DFT (PBEsol) run on Sc4Ag2NiAl (space group R-3m) (remark: without LO-TO splitting) finished: highest optical phonon frequency at Γ = 282 1/cm
rVV10 run on C₂₄H₁₆ (space group P2₁, No. 4) finished: lowest optical phonon frequency at Γ (imaginary shown as negative) = 23.26 1/cm
HISS run on NiGe (space group C2/m, No. 12) finished: V/N = 12.9 A^3/atom [measured: NiGe (Pnma): volume = 13.40 Å³/atom (diffraction)]
DFT (PBEsol) run on TiTaAl (space group P6₃/mmc, No. 194) finished: formation energy = -0.31 eV atom⁻¹
CAM-B3LYP run on Rb₃SeO₄F (space group I4/mcm, No. 140) finished: calculated direct band gap = 9.276 eV
SevenNet-0 (machine-learned potential) run on AgCo2GaTe4 (space group I-42m) (remark: not the ground state) finished: lowest optical phonon frequency at Γ (imaginary shown as negative) = 47.36 1/cm
DFT (PBEsol) run on Cr₂BiTe₆ (space group P3̄1m, No. 162), spins ferromagnetic finished: magnetic moment per atom = 0.50 μB/atom
DFT-LDA run on C₈O₄Se₂ (space group Pca2₁, No. 29) finished: calculated direct band gap = 1.408 eV
PBEsol+SOC run on NbCr₃C₄ (space group Pm3̄m, No. 221) finished: magnetic moment per atom = 0.46 μB/atom
r2SCAN meta-GGA run on Cu₄In₄Se₇S (space group Imm2, No. 44), -2.4% uniaxial strain along [010] finished: longest In bond length in the first coordination shell = 2.615 Å, average strain perpendicular to the loading direction = 0.776 %
HSE06 hybrid DFT run on Rh₃ReAs₄ (space group Pm, No. 6), -1% biaxial strain in the (001) plane finished: calculated energy gap = 0.00 eV
DFT (PBEsol) run on SnSbSe₂ (space group P2₁/m, No. 11), -1.5% biaxial strain in the (001) plane, other dimensions held finished: density of states within about 0.2 eV of the Fermi energy = 0.221 states/eV per atom, energy relative to the unstrained structure = 2.051 meV atom⁻¹, average in-plane stress (tensile positive) = -0.509 GPa
r2SCAN+D3(BJ) run on ScTaS4 (space group P2/m), +2.4% biaxial strain in the (100) plane finished: energy relative to the unstrained structure = 12.31 meV atom⁻¹, average in-plane stress (tensile positive) = 3.754 GPa
MACE-MPA-0 (machine-learned potential) run on MnRuNi2Al4 (space group P4/mmm) finished: formation energy = -0.58 eV atom⁻¹
MS-PBEl run on Sr₄In₂C (space group I4₁/amd, No. 141) finished: calculated energy gap = 0.00 eV
vdW-DF3-opt2 run on Ga₄BPAs₄ (space group Imm2, No. 44) finished: V/N = 20.6 A^3/atom
BLYP run on BaSrZn₆In (space group P3̄m1, No. 164), P-3m1 order with 100% unlike pairs (remark: doubtful: it includes the strain energy of another functional's geometry) finished: relative energy vs. P3m1 ordering = 1.532 meV atom⁻¹
HSE06 hybrid DFT run on MnN2Se2 (space group P-3m1) (remark: doubtful: it includes the strain energy of another functional's geometry) finished: formation energy = -0.27 eV atom⁻¹
SCAN run on Ag₄SiCSe₆ (space group Pm, No. 6) finished: formation energy = 0.07 eV atom⁻¹
MACE-MPA-0 (machine-learned potential) run on PdPtTe4 (space group Pca21) finished: bulk modulus B = 66 GPa
r2SCAN meta-GGA run on Pd₄Co₄Si₃Ge (space group I4mm, No. 107) finished: C33 = 317.1 GPa, C44 = 61.05 GPa, Voigt-Reuss-Hill Poisson ratio ν_VRH = 0.350, longitudinal wave velocity of the polycrystalline aggregate = 5.657 km s⁻¹, S-wave velocity of the polycrystalline material = 2.720 km s⁻¹, θ_D from the mean sound velocity = 389.7 K
r2SCAN+rVV10 run on VN₂S₆ (space group R3, No. 146) finished: density of states within about 0.2 eV of the Fermi energy = 0.394 states/eV per atom
rVV10 run on C₁₂H₄I₄O₂S₄ (space group P1̄, No. 2), at 4.5 GPa finished: V/N = 14.3 A^3/atom [measured: C12H4I4O2S4 (P-1) at ambient pressure: volume = 17.76 Å³/atom (300 K, diffraction)]
HSE06 hybrid DFT run on TiRh₂Al₅ (space group P2/m, No. 10) finished: density of states within about 0.2 eV of the Fermi energy = 0.349 states/eV per atom, polycrystalline shear modulus in the Voigt-Reuss-Hill approximation = 68.87 GPa, VRH-averaged elastic modulus E = 179.2 GPa, Voigt-Reuss-Hill Poisson ratio ν_VRH = 0.301, longitudinal wave velocity of the polycrystalline aggregate = 6.616 km s⁻¹, S-wave velocity of the polycrystalline material = 3.531 km s⁻¹
HSE06 hybrid DFT run on B19 TiPd (space group Pmma, No. 51), +1% uniaxial strain along [001] finished: calculated energy gap = 0.00 eV
r2SCAN meta-GGA run on Ba₂Mg₆SnSi₂ (space group Cm, No. 8) finished: V/N = 27.1 A^3/atom
HSE06 hybrid DFT run on CsAgRuCl₆ (space group P312, No. 149) (remark: doubtful: the cells may be in different spin or electronic states, so their differences needn't come from the stated change) finished: largest local magnetic moment (spin contribution) = 1.382 μB
r2SCAN meta-GGA run on Zr2S3 (space group C2/m), -1.5% uniaxial strain along [100] finished: V/N = 20.4 A^3/atom
DFT-LDA run on Ru₂BiO₆ (space group P3̄1m, No. 162), +3% biaxial strain in the (0001) plane, other dimensions held finished: calculated energy gap = 0.00 eV
SOGGA run on Hg₂Zn₂S₃Te (space group R3m, No. 160) finished: V/N = 23.9 A^3/atom
PET-OMat-S (machine-learned potential) run on Mn5Al (space group Cmmm) finished: lowest optical phonon frequency at Γ (imaginary shown as negative) = 170.3 1/cm
WC run on Hf3Zr3GaBi2 (space group P-62m) (remark: doubtful: it includes the strain energy of another functional's geometry) finished: formation energy = -0.44 eV atom⁻¹